tin nitride (space group I-43d, no. 220) was studied in PET-OMat-S (machine-learned potential), where its Hill-averaged shear modulus GH equals 43.80 GPa, its Hill-averaged Young's modulus equals 113.1 GPa, its C11 equals 114.0 GPa, its C12 equals 78.26 GPa, its C44 equals 78.54 GPa and its Voigt-Reuss-Hill Poisson ratio ν_VRH equals 0.291. As measured, Sn3N4 (γ, spinel, Fd-3m) has a shear modulus of 64 GPa (nanoindentation).

Within PET-MAD-S 1.6 (machine-learned potential), Ta3NbC4 (space group Pmmm, no. 47) is found to have a Hill-averaged shear modulus GH of 135.5 GPa and a Hill-averaged Young's modulus of 343.6 GPa.

sodium hexafluoroarsenate (space group Fm-3m, no. 225) (constrained to the NaSbF6 lattice) was studied in PET-OMAD-S (machine-learned potential), where its Hill-averaged shear modulus GH equals 5.39 GPa, its Hill-averaged Young's modulus equals 13.74 GPa, its C11 equals 20.46 GPa, its C12 equals 4.94 GPa, its C44 equals 4.21 GPa and its Voigt-Reuss-Hill Poisson ratio ν_VRH equals 0.274.

Within PET-OMAD-S+D3(BJ) (machine-learned potential), cinnabar-type mercury selenide (space group P3221, no. 154) is found to have a Hill-averaged shear modulus GH of 17.94 GPa, a Hill-averaged Young's modulus of 47.11 GPa, a C11 of 60.61 GPa, a C12 of 22.18 GPa, a C13 of 37.43 GPa and a C33 of 71.40 GPa. When HgSe (F-43m) is measured, the shear modulus is 14.8 GPa (isotropic average of measured elastic constants).

Within DFT (PBEsol), Cd4S3Te (space group P3m1, no. 156) is found to have a Hill-averaged shear modulus GH of 14.97 GPa, a Hill-averaged Young's modulus of 41.12 GPa, a C11 of 75.68 GPa, a C12 of 46.22 GPa, a C13 of 39.68 GPa and a C33 of 85.61 GPa.

Within EAM (force field), Fe2Co2Pd (space group R3m, no. 160) is found to have a Hill-averaged shear modulus GH of 49.02 GPa, a Hill-averaged Young's modulus of 132.6 GPa, a C11 of 242.7 GPa, a C12 of 114.5 GPa, a C13 of 91.47 GPa and a C33 of 263.5 GPa.

Within PET-OMat-S (machine-learned potential), SnPdTe2S2 (space group P2/m, no. 10) is found to have a Hill-averaged shear modulus GH of 16.05 GPa, a Hill-averaged Young's modulus of 40.91 GPa, a Voigt-Reuss-Hill Poisson ratio ν_VRH of 0.274, a polycrystalline longitudinal elastic wave velocity vl of 2.949 km/s, a S-wave velocity of the polycrystalline material of 1.645 km/s and a Debye temperature from elastic constants of 185.5 K.

Within DFT (r2SCAN), silver selenide (space group Fm-3m, no. 225) is found to have a Hill-averaged shear modulus GH of 3.63 GPa, a Hill-averaged Young's modulus of 10.69 GPa, a C11 of 66.58 GPa, a C12 of 63.57 GPa, a C44 of 6.46 GPa and a Voigt-Reuss-Hill Poisson ratio ν_VRH of 0.472.

Within PET-OMat-S (machine-learned potential), Pd2GeSi (space group Pmn21, no. 31) is found to have a Hill-averaged shear modulus GH of 44.81 GPa and a Hill-averaged Young's modulus of 121.0 GPa.

Co12ZnAl3 (space group P4/mmm, no. 123) was studied in PET-OMat-S (machine-learned potential), where its Hill-averaged shear modulus GH equals 47.67 GPa, its Hill-averaged Young's modulus equals 131.0 GPa, its C11 equals 195.2 GPa, its C12 equals 162.9 GPa, its C13 equals 160.0 GPa and its C33 equals 198.6 GPa.

Within DFT (LDA), wurtzite InAs (space group P63mc) (remark: doubtful) is found to have a Hill-averaged shear modulus GH of 26.20 GPa, a Hill-averaged Young's modulus of 68.72 GPa, a C11 of 97.71 GPa, a C12 of 49.19 GPa, a C13 of 33.66 GPa and a C33 of 118.7 GPa. Experimentally, InAs (F-43m) has a Young's modulus of 74 GPa. Experimentally, InAs (zincblende, F-43m) has a shear modulus of 31.4 GPa (isotropic polycrystal average).

Within WC, rock-salt InN (space group Fm-3m) is found to have a Hill-averaged shear modulus GH of 103.7 GPa, a Hill-averaged Young's modulus of 260.4 GPa, a C11 of 283.6 GPa, a C12 of 124.7 GPa, a C44 of 123.8 GPa and a Voigt-Reuss-Hill Poisson ratio ν_VRH of 0.256.

Lu3Pt2CoBi3 (space group Imm2, no. 44) was studied in PET-OMat-S (machine-learned potential), where its Hill-averaged shear modulus GH equals 48.63 GPa and its Hill-averaged Young's modulus equals 123.0 GPa.

MgSnO3 (space group Pm-3m) was studied in DFT (PBEsol), where its Hill-averaged shear modulus GH equals 72.78 GPa, its Hill-averaged Young's modulus equals 186.6 GPa, its C11 equals 280.8 GPa, its C12 equals 73.70 GPa and its C44 equals 57.29 GPa.

Within PET-OMat-S (machine-learned potential), PdCo2MnNi4 (space group P-4m2) is found to have a Hill-averaged shear modulus GH of 80.62 GPa, a Hill-averaged Young's modulus of 206.3 GPa, a C11 of 222.6 GPa, a C12 of 134.1 GPa, a C13 of 122.8 GPa and a C33 of 202.7 GPa.

Within PET-MAD-S 1.6 (machine-learned potential), Ga3YN4 (space group P-43m, no. 215) is found to have a Hill-averaged shear modulus GH of 64.90 GPa, a Hill-averaged Young's modulus of 171.3 GPa, a C11 of 214.5 GPa, a C12 of 130.9 GPa, a C44 of 87.13 GPa and a Voigt-Reuss-Hill Poisson ratio ν_VRH of 0.320.

β-HgS (space group F-43m) (on the lattice of CdS) was studied in DFT (r2SCAN), where its Hill-averaged shear modulus GH equals 11.27 GPa, its Hill-averaged Young's modulus equals 32.09 GPa, its C11 equals 76.69 GPa, its C12 equals 65.81 GPa, its C44 equals 18.29 GPa and its Voigt-Reuss-Hill Poisson ratio ν_VRH equals 0.423. As measured, unstrained HgS (β, F-43m) has a C11 of 81.3 GPa (300 K), a C12 of 62.2 GPa (300 K) and a C44 of 26.4 GPa (300 K).

Within SevenNet-l3i5 (machine-learned potential), ScLaInAlO6 (space group R3, no. 146) is found to have a Hill-averaged shear modulus GH of 71.38 GPa, a Hill-averaged Young's modulus of 184.7 GPa, a C11 of 283.7 GPa, a C12 of 131.9 GPa, a C13 of 84.43 GPa and a C33 of 207.0 GPa.

rock-salt GeS (space group Fm-3m) was studied in DFT (LDA), where its Hill-averaged shear modulus GH equals 56.76 GPa, its Hill-averaged Young's modulus equals 136.5 GPa, its C11 equals 211.4 GPa, its C12 equals 8.92 GPa, its C44 equals 37.74 GPa and its Voigt-Reuss-Hill Poisson ratio ν_VRH equals 0.202.

Within DFT (PBE), calcium metatantalate (space group Fm-3m, no. 225) is found to have a Hill-averaged shear modulus GH of 108.0 GPa, a Hill-averaged Young's modulus of 275.1 GPa, a C11 of 460.5 GPa, a C12 of 73.49 GPa and a C44 of 71.55 GPa.

antiperovskite Ca3BiN (constrained to the Ca3AuN lattice) was studied in DFT (PBEsol), where its Hill-averaged shear modulus GH equals 57.23 GPa, its Hill-averaged Young's modulus equals 135.7 GPa, its C11 equals 151.1 GPa, its C12 equals 32.36 GPa and its C44 equals 55.84 GPa.

Within DFT (PBEsol), rocksalt tin(II) telluride is found to have a Hill-averaged shear modulus GH of 31.24 GPa, a Hill-averaged Young's modulus of 76.98 GPa, a C11 of 139.0 GPa, a C12 of 2.30 GPa, a C44 of 17.35 GPa and a Voigt-Reuss-Hill Poisson ratio ν_VRH of 0.232. Experimentally, it has a shear modulus of 19.7 GPa (ultrasonic pulse echo), a Young's modulus of 51.2 GPa (ultrasonic pulse echo), a C11 of 112.5 GPa (298 K), a C12 of 7.5 GPa (298 K), a C44 of 11.72 GPa (298 K) and a Poisson's ratio of 0.3 (ultrasonic pulse echo).

Within PET-MAD-S 1.6+D3(BJ) (machine-learned potential), B2NP (space group P-6m2, no. 187) is found to have a Hill-averaged shear modulus GH of 47.31 GPa, a Hill-averaged Young's modulus of 123.1 GPa, a C11 of 493.5 GPa, a C12 of 264.2 GPa, a C13 of 0.57 GPa and a C33 of 36.22 GPa.

calcium orthostannate (space group P21/c, no. 14) was studied in DFT (PBEsol), where its Hill-averaged shear modulus GH equals 22.11 GPa, its Hill-averaged Young's modulus equals 56.00 GPa, its Voigt-Reuss-Hill Poisson ratio ν_VRH equals 0.267, its polycrystalline longitudinal elastic wave velocity vl equals 4.097 km/s and its S-wave velocity of the polycrystalline material equals 2.311 km/s.

Within MACE-MPA-0 (machine-learned potential), HfZr3Ti2N6 (space group Amm2, no. 38) is found to have a Hill-averaged shear modulus GH of 128.2 GPa, a Hill-averaged Young's modulus of 331.1 GPa, a Voigt-Reuss-Hill Poisson ratio ν_VRH of 0.292, a polycrystalline longitudinal elastic wave velocity vl of 7.543 km/s, a S-wave velocity of the polycrystalline material of 4.090 km/s and a Debye temperature from elastic constants of 603.5 K.

Within rigid-ion Morse (force field), Ca2ZrTiO6 (space group P4/mmm, no. 123) is found to have a Hill-averaged shear modulus GH of 101.4 GPa, a Hill-averaged Young's modulus of 256.2 GPa, a C11 of 372.3 GPa, a C12 of 80.07 GPa, a C13 of 87.51 GPa and a C33 of 370.3 GPa.

Mn3Fe3Sn2 (space group P-6m2) was studied in PET-OMat-S (machine-learned potential), where its Hill-averaged shear modulus GH equals 56.42 GPa, its Hill-averaged Young's modulus equals 126.5 GPa, its C11 equals 133.4 GPa, its C12 equals 34.83 GPa, its C13 equals -0.18 GPa and its C33 equals 164.7 GPa.

GaAlO3 (space group Pm-3m, no. 221) (constrained to the InAlO3 lattice) was studied in MACE-MPA-0 (machine-learned potential), where its Hill-averaged shear modulus GH equals 70.01 GPa, its Hill-averaged Young's modulus equals 180.7 GPa, its C11 equals 252.5 GPa, its C12 equals 89.55 GPa, its C44 equals 63.25 GPa and its Voigt-Reuss-Hill Poisson ratio ν_VRH equals 0.291.

MgCdGa4O8 (space group F-43m, no. 216) was studied in DFT (PBEsol), where its Hill-averaged shear modulus GH equals 64.52 GPa, its Hill-averaged Young's modulus equals 172.2 GPa, its C11 equals 222.8 GPa, its C12 equals 149.2 GPa and its C44 equals 93.94 GPa.

Hf4AlC3 (space group P63/mmc) was studied in PET-OMAD-S (machine-learned potential), where its Hill-averaged shear modulus GH equals 111.2 GPa, its Hill-averaged Young's modulus equals 270.9 GPa, its C11 equals 320.9 GPa, its C12 equals 91.08 GPa, its C13 equals 88.09 GPa and its C33 equals 266.5 GPa.

magnesium tin nitride (space group P3m1, no. 156) was studied in PET-MAD-S 1.6 (machine-learned potential), where its Hill-averaged shear modulus GH equals 64.20 GPa, its Hill-averaged Young's modulus equals 164.6 GPa, its C11 equals 227.1 GPa, its C12 equals 91.80 GPa, its C13 equals 70.78 GPa and its C33 equals 214.3 GPa.

Within MACE-MPA-0 (machine-learned potential), WMoN2 (space group P3m1, no. 156) is found to have a Hill-averaged shear modulus GH of 51.95 GPa, a Hill-averaged Young's modulus of 143.6 GPa, a C11 of 287.9 GPa, a C12 of 201.0 GPa, a C13 of 127.1 GPa and a C33 of 338.8 GPa.